compound; space group; system; theory; remark; result; experimental value
In₂Au₄BiSb; Amm2; -; optB88-vdW; doubtful: it includes the strain energy of another functional's geometry; energy of formation -0.04 eV per atom; -
CoPt₂Pd; P4/mmm; -; PBEsol+DMFT; -; "largest lasting moment of a d shell in the paramagnet 1.442 μB; largest instantaneous moment of a d shell 1.854 μB; mass enhancement of the quasiparticles 2.409"; -
CdCl2-type anhydrous magnesium chloride; -; -; HSE06+D3; -; theoretical smallest direct gap 7.050 eV; band gap 7.5 eV (estimated from Cl K X-ray emission and absorption spectra)
Ir5Pt; Cmmm; (100) surface, 5.8 Å film; PBEsol; -; density of states within about 0.2 eV of the Fermi level 1.353 states/eV per atom; -
ScAuAl; P-62c; Ag substituting for Au (next to 6 Al and 3 Sc), 1 in 12; vdW-DF3-opt2; doubtful: it includes the strain energy of another functional's geometry; substitution energy 1.18 eV; -
marcasite-type ruthenium dinitride; -; indium substituting for ruthenium, sublattice concentration 1/8; LDA; -; density of states within about 0.4 eV of the Fermi level 0.409 states/eV per atom; -
Mg₂SeTe; I-42d; (110)-oriented surface, 8.8 Å thick film; HSE06; -; surface energy 0.40 J/m²; -
Fe3Co3Ni; Fmm2; -; PBEsol; -; net moment 1.81 μB per atom; -
YScTa₂O₈; P2; -; r2SCAN; -; "density 7.054 g/cm³; mean distance to the nearest neighbour 1.968 Å; lattice constant a 4.973 Å; lattice constant b 5.686 Å; lattice constant c 5.201 Å; β of the conventional cell 93.24 °"; -
SrCa₄Au₂; -; (001)-oriented film, thickness t ≈ 8 Å (ordered-cell indices); r2SCAN; -; density of states within about 0.2 eV of the Fermi level 0.654 states/eV per atom; -
ScRhPtSn; I-4m2; (100) surface, 4.2 Å film; r²SCAN+D3(BJ); -; work function 3.64 eV; -
Ga₆As₅Sb; Pmm2; tin substituting for arsenic (site 2 of 3), sublattice concentration 1/20; PBEsol+D3(BJ); doubtful: it includes the strain energy of another functional's geometry; substitution energy 1.22 eV; -
Ta₃Nb₂Au; P4/mmm; neutral interstitial helium atom, 24-atom cell, chemical potentials of the pure elements; r2SCAN; -; defect formation energy 3.17 eV; -
Pt₂Cu₁₃; P-1; -; HSE06; -; theoretical band gap 0.00 eV; -
Pt₂NiCu₂Al₇; Cm; -; HSE06; -; density of states within about 0.4 eV of the Fermi level 0.357 states/eV per atom; -
HfTi2NbN4; P4mm; -; r2SCAN; -; density of states within about 0.4 eV of the Fermi level 0.401 states/eV per atom; -
Zn₂OSe; I-42d; -; mBJ; -; "theoretical widest gap near the Fermi level 2.180 eV; theoretical gap between filled and empty levels 2.180 eV"; -
IrIn3; Cmcm; neutral In vacancy (3-fold site), 24-atom cell; TM; -; density of states within about 0.4 eV of the Fermi level 0.430 states/eV per atom; -
Cs₂PSe₅; P-1; neutral vacancy on the cesium sublattice (8-fold site), 32-atom cell, chemical potentials of the pure elements; LDA; doubtful: it includes the strain energy of another functional's geometry; defect formation energy 3.81 eV; -
Hf₅ZrC₃N₃; P3m1; -; r2SCAN; -; density of states within about 0.4 eV of the Fermi level 0.209 states/eV per atom; -
Mg₆AgAl; I4/mmm; (100)-oriented surface, 11.2 Å thick film; r2SCAN; -; work function 3.71 eV; -
AgAl₇; P4/mmm; neutral vacancy on the aluminum sublattice (site 1 of 4), Al-rich limit, 32-atom supercell; LDA; doubtful: it includes the strain energy of another functional's geometry; defect formation energy 0.76 eV; -
Ge4Bi3InTe10; Pm; neutral Te vacancy (site 5 of 10), 36-atom cell, from the pure elements; r2SCAN; doubtful: it includes the strain energy of another functional's geometry; defect formation energy 1.28 eV; -
MgZrTiO5; Cmc21; N substituting for O (site 5 of 5), 5% N; r2SCAN; -; "theoretical widest gap near the Fermi level 1.383 eV; theoretical gap between filled and empty levels 1.383 eV"; -
nickel monoboride; Cmcm; carbon substituting for boron, C doping level: 12.5%; MS1; -; density of states within about 0.4 eV of the Fermi level 0.314 states/eV per atom; -
La₂MoO₆; I4₁/acd; copper substituting for molybdenum, sublattice concentration 1/4; BEEF-vdW; -; "net spin moment of the cell 4.999 μB; largest spin moment on one atom 0.957 μB"; -
RhPdBi₄; P4/mmm; (101)-oriented surface, 3.9 Å thick film; HSE12s; -; theoretical band gap 0.00 eV; -
Ba₃Ti₂O₆; I4/mmm; (101)-oriented surface, 11.7 Å thick film; HSE06; -; work function 2.03 eV; -
CaIr₂B₂; -; (010)-oriented film, t ≈ 9 Å, outermost Ca atoms replaced with Sr; HSE06; -; theoretical band gap 0.00 eV; -
Y2TaNbN4O2; Pm; -; HSE12+SOC; doubtful; mean electron mass 1.06 electron masses; -
Cs₄KH₅; -; (11-20)-oriented film, approximately 9 Å thick, indexed in the ordered unit cell, with Li on the outermost Cs sites; PBEsol+D3(BJ); -; ionization potential 3.65 eV; -
Cd₅STe₄; Cm; (010)-oriented surface, 9.0 Å thick film; PBEsol; -; surface energy 0.27 J/m²; -